DFT results

- tetragonal WO3 [P4/ncc], +1.5% uniaxial strain along [001]: DFT-PBEsol a-axis length 5.257 Å, length of lattice vector c 7.950 Å, density 7.009 g/cm³, nearest-neighbor distance averaged over all atoms 1.833 Å, shortest O–X distance (X in the first shell) 1.765 Å, longest O bond length in the first coordination shell 1.901 Å; vs measured: unstrained WO3 (P21/c): density = 7.3 g/cm³; unstrained WO3 (P4/ncc): a = 5.288, c = 7.863 Å (diffraction)
- AgAuPd₂W₂ [Imma], pressurized to 12 GPa: DFT-r2SCAN a-axis length 3.865 Å, lattice constant b 3.868 Å, length of lattice vector c 24.32 Å, density 16.18 g/cm³, nearest-neighbor distance averaged over all atoms 2.708 Å, shortest Au–X distance (X in the first shell) 2.734 Å
- Cd₅HgS₃Se₂Te [Cm], -0.8% (001) biaxial strain: DFT-HSE06 a-axis length 15.80 Å, lattice constant b 4.281 Å, length of lattice vector c 10.34 Å, density 5.635 g/cm³, nearest-neighbor distance averaged over all atoms 2.593 Å, shortest Hg–X distance (X in the first shell) 2.574 Å
- Pt₃RuSi₄Zr₂ [P4̄m2], pressurized to 20 GPa: DFT-r2SCAN a-axis length 3.805 Å, length of lattice vector c 10.17 Å, density 11.06 g/cm³, nearest-neighbor distance averaged over all atoms 2.429 Å, shortest Zr–X distance (X in the first shell) 2.845 Å, longest Zr bond length in the first coordination shell 3.016 Å